- β-tin silicon: SCC-DFTB (tight binding) cell volume per atom 17 Å^3/atom [expt.: Si (Fd-3m): volume = 20.02 Å³/atom (298 K, diffraction)]
- CuAu-ordered Ga$_2$AsP (P-4m2): DFT-PBE cell volume per atom 22 Å^3/atom
- Ti (P6/mmm): spline MEAM (force field) cell volume per atom 17 Å^3/atom [expt.: Ti (P63/mmc): volume = 17.66 Å³/atom (diffraction)]
- NiPdPtFe$_3$ (Pm): PET-OMat-S (machine-learned potential) cell volume per atom 13 Å^3/atom
- ScSi$_2$NbO$_8$ (I-4m2): DFT (LDA) cell volume per atom 10 Å^3/atom
- ZrHfSiGeO$_8$ (Pm): DFT-PBE cell volume per atom 12 Å^3/atom
- ilmenite TiFeO3 (R-3): DFT-PBE cell volume per atom 11 Å^3/atom [expt.: volume = 10.53 Å³/atom (diffraction)]
- CuSnO$_2$ (P4mm): PBE+D3(BJ) cell volume per atom 15 Å^3/atom
- NiCoSi$_4$ (P4/mmm): MACE-MPA-0 (machine-learned potential) cell volume per atom 13 Å^3/atom
- Sn$_2$CGe (R3m): DFT (LDA) cell volume per atom 22 Å^3/atom
- NiCoGeSi (P2$_1$): SevenNet-l3i5 (machine-learned potential) cell volume per atom 12 Å^3/atom
- WMo2Si6 (Immm): MACE-MPA-0 (machine-learned potential) cell volume per atom 14 Å^3/atom
- Al$_4$CuTi (P4/nmm): PET-OMAD-S (machine-learned potential) cell volume per atom 18 Å^3/atom
- Al$_2$ScGaB$_2$N$_6$ (Cm): DFT-PBE cell volume per atom 10 Å^3/atom
- 9R lithium: DFT-PBEsol cell volume per atom 20 Å^3/atom [expt.: volume = 21.06 Å³/atom (20 K, diffraction)]
- FeSc$_3$Y$_3$SbP (Pm): DFT-PBEsol cell volume per atom 22 Å^3/atom
- BaCO3 (Pnma): PBE+D3(BJ) cell volume per atom 16 Å^3/atom [expt.: volume = 15.22 Å³/atom (diffraction)]
- FeB (iron monoboride) (Pnma): DFT (LDA) cell volume per atom 8 Å^3/atom [expt.: volume = 8.23 Å³/atom (300 K, diffraction)]
- Mg$_6$SbP$_2$As (C2/m): PET-OMat-S (machine-learned potential) cell volume per atom 24 Å^3/atom
- TaWSTe$_3$ (Pm): MACE-MPA-0 (machine-learned potential) cell volume per atom 27 Å^3/atom
- La2MnFeSi2 (P-4m2): DFT-PBEsol cell volume per atom 19 Å^3/atom
- α-aluminum: DFT-PBE cell volume per atom 17 Å^3/atom [expt.: volume = 16.60 Å³/atom (diffraction)]
- Ni2Ge (Pnma): DFT-PBEsol cell volume per atom 11 Å^3/atom
- As (arsenic) (Cmce): PBE+D3(BJ) cell volume per atom 22 Å^3/atom [expt.: volume = 22.13 Å³/atom (diffraction)]
- tetrataenite (NiFe): DFT-PBEsol cell volume per atom 11 Å^3/atom [expt.: volume = 11.49 Å³/atom (diffraction)]
- ZnAl2O4 spinel (Fd-3m): LDA+U cell volume per atom 9 Å^3/atom [expt.: volume = 9.44 Å³/atom (diffraction)]
- InAlO3 (R32): MACE-MPA-0+D3(BJ) (machine-learned potential) cell volume per atom 11 Å^3/atom
- NbTaSc$_2$O$_8$ (C2): DFT-PBE cell volume per atom 11 Å^3/atom
- Li$_4$SSe (R-3m): PET-OMat-S (machine-learned potential) cell volume per atom 17 Å^3/atom
- AlInCs$_2$Br$_4$Cl$_2$ (I4/mmm): DFT-PBE cell volume per atom 36 Å^3/atom
- Ga$_4$In$_3$ScN$_8$ (P1): DFT-PBEsol cell volume per atom 13 Å^3/atom
- Pt (platinum) (Fm-3m): DFT-PBE cell volume per atom 16 Å^3/atom [expt.: volume = 15.09 Å³/atom (diffraction)]